Calculated properties

At the HSE06+D3 level, tetragonal ordered In₀.₈₇₅Ga₀.₁₂₅Sb (P4̄m2, no. 115) shows a computed energy gap of 0.62 eV.
At the r2SCAN+rVV10 level, monoclinic Sc₁₀Sb₃Te₃ (P2₁/m, no. 11) shows a computed energy gap of 0.00 eV.
In the lab, AgAlGeSe4 (phase not stated) shows an optical gap of 2.02 eV (298 K). According to r2SCAN+rVV10, tetragonal AgAlGeSe₄ (I4̄, no. 82) has a computed energy gap of 1.80 eV.
At the hybrid DFT (HSE06) level, monoclinic CaTeO₄ (P2/c, no. 13) shows a computed energy gap of 3.89 eV.
According to r2SCAN+D4, monoclinic LaCCl (C2/m, no. 12) has a computed energy gap of 0.00 eV.
Experimentally, BiCuW2O8 (P-1) has a smallest direct gap of 1.97 eV (triclinic, powder, steady-state photoluminescence). According to an optimally tuned hybrid with spin-orbit coupling, BiCuW2O8 (P-1) has a computed energy gap of 2.67 eV.
According to r2SCANh, triclinic ordered Cu₃PTe₀.₁₂₅Se₂S₁.₈₇₅ (P1, no. 1) has a computed energy gap of 1.54 eV.
In the lab, Zn2Te3O8 (C2/c) shows a band gap of 3.75 eV (single crystal, optical absorption). According to G0W0 with spin-orbit coupling, zincospiroffite (Zn₂Te₃O₈) has a computed energy gap of 5.43 eV.